PdAuAgIn in I-4m2, no. 119; MACE-MPA-0 (machine-learned potential); enthalpy of formation -0.26 eV/atom
PtAu5 in C2/m, no. 12; r2SCAN+SOC; near-Fermi-level density of states (DOS, window half-width ≈ 0.2 eV) 0.333 states/eV per atom
Mo3Au2 in I4/mmm, no. 139; PET-OMAD-S (machine-learned potential); enthalpy of formation 0.14 eV/atom
WTe2 in R3m, no. 160; LAK; computed bandgap 1.16 eV [experiment: WTe2 (1T', 6-layer polytype): band gap = 0.06 eV (quantum spin Hall monolayer on bilayer graphene/6H-SiC, ARPES)]
CaLaSbTe in R3m, no. 160; LDA; enthalpy of formation -1.42 eV/atom
B2PSb in R3m, no. 160; r2SCAN; enthalpy of formation 0.08 eV/atom
AuCuS in Cmcm, on the lattice of AgCuS; HSE06; computed bandgap 0.72 eV
CaO2 in Immm, no. 71, at 2.5 GPa; HSE06+BSE; binding energy of the lowest Q = 0 exciton 2.055 eV
alpha-cristobalite SiO2; HSE06+BSE; binding energy of the lowest Q = 0 exciton 1.240 eV; refractive index at λ = 589 nm from the Bethe–Salpeter equation 1.561 [experiment: refractive index = 1.484 (low-cristobalite, at 589 nm, 298 K, synthetic, mean index, white light, immersion); SiO2 (α-quartz, P3121): exciton binding energy = 0.6 eV (single crystal, approximate, absorption edge minus first exciton peak)]
Sc2Ag3 in I4/mmm, no. 139, at 10 GPa; MS2; near-Fermi-level density of states (DOS, window half-width ≈ 0.2 eV) 0.576 states/eV per atom
Ti4Mo in C2/m, no. 12; r2SCAN+SOC; near-Fermi-level density of states (DOS, window half-width ≈ 0.2 eV) 1.303 states/eV per atom
BaSrHfNbO6 in F-43m, no. 216; r2SCAN; enthalpy of formation -3.33 eV/atom
ferroelectric orthorhombic HfO2; TPSS; computed E_g (direct) 4.736 eV [experiment: HfO2 (monoclinic, P21/c): smallest direct gap = 5.61 eV (powder, 300 K, diffuse reflectance)]
Al4N2AsSb in Pmm2, no. 25; PET-OMAD-S (machine-learned potential) (remark: doubtful: it relaxed to a cell whose proportions differ from the given one's by over 8%); lowest zone-centre optic mode frequency (negative when imaginary) 47.22 cm⁻¹
Sc2Co4BCSi2 in Amm2, no. 38; PBEsol; V/N 11.2 Å3/atom
HfNi in P4/nmm, no. 129; r2SCAN+rVV10; near-Fermi-level density of states (DOS, window half-width ≈ 0.2 eV) 1.127 states/eV per atom; ⟨v_F⟩ 2.039 10⁵ m/s
In4SeS3 in Cm, -0.5% biaxial strain in the (100) plane; r2SCAN+D3(BJ); lowest zone-centre optic mode frequency (negative when imaginary) 45.75 cm⁻¹
W4RhAl5 in P4/m, no. 83; PBEsol (remark: without LO-TO splitting); highest phonon wavenumber at q = 0 (without LO–TO splitting) 397 cm⁻¹
CdBe2S2Se in Imm2, no. 44; PET-OMat-S (machine-learned potential); Hill-averaged shear modulus G_H 37.99 GPa; VRH-averaged elastic modulus E 96.58 GPa; ν_H 0.271; polycrystalline longitudinal elastic wave velocity v_l 5.444 km s⁻¹; transverse elastic wave velocity in the polycrystal 3.050 km s⁻¹; Debye temperature from elastic constants 381.9 K
CsKAg2O4 in C2, -3% biaxial strain in the (001) plane; r2SCAN+D3(BJ) (remark: without LO-TO splitting); highest phonon wavenumber at q = 0 (without LO–TO splitting) 600 cm⁻¹
Cu3Ti in Fm-3m, no. 225; r2SCAN; ρ 7.826 g/cc; mean distance to the closest neighbouring atom 2.542 Å; lattice parameter a 5.872 Å; average Ti-site bond length (8 nearest neighbors) 2.542 Å
ordered Mg0.6Zn0.4Se in I-4m2, no. 119; r2SCAN+D3(BJ); computed bandgap 2.62 eV
FeRh2In in P4/mmm, at 12 GPa; vdW-DF2; computed bandgap 0.00 eV
CaFeMnGe2 in I-4m2; LAK; computed bandgap 0.00 eV